Simulation summary

RbSnGeSiP₃ in I4/m by HSE06 => calculated bandgap 1.80 eV
Sn₃O₄ in Pbcn by HSE06 => calculated bandgap 2.37 eV; vs experiment: Sn3O4 (phase not stated): optical gap 2.73 eV (microwave-hydrothermal flower-like microspheres)
SnIrBr5 in C2/m by HSE06 => calculated bandgap 2.47 eV
Mg₄Be₃ZnH₁₆ in Pm by HSEsol => calculated bandgap 4.68 eV
Pb₂MgCdTe₂O₁₂ in P3̄ by HSE06 => calculated bandgap 2.61 eV
ScAl₃C₃ in R3m by r2SCAN => calculated bandgap 0.85 eV
Re₂₅Ge₄ in I4̄3m by r2SCAN => calculated bandgap 0.00 eV
ZnGaGeN₃ in Cc by HSE06 => calculated bandgap 3.22 eV; vs experiment: ZnGaGeN3 (alloy, P63mc): band gap 3.03 eV (diffuse reflectance)
YCu₂ScTe₂Se₂ in P2₁/m by HSE06 => calculated bandgap 1.07 eV
CsKNaPO₄ in P2₁3 by HSE06 => calculated bandgap 5.75 eV
Na₃Ba₂Th₃F₁₈ in Im3̄m by r²SCAN+rVV10 => calculated bandgap 1.63 eV
Ag3AsS3 in R3c by DD-r²SCANH with spin-orbit coupling => calculated bandgap 1.92 eV; vs experiment: optical gap 2.01 eV (with the transitions taken as indirect, at an unstated temperature, from a Tauc plot)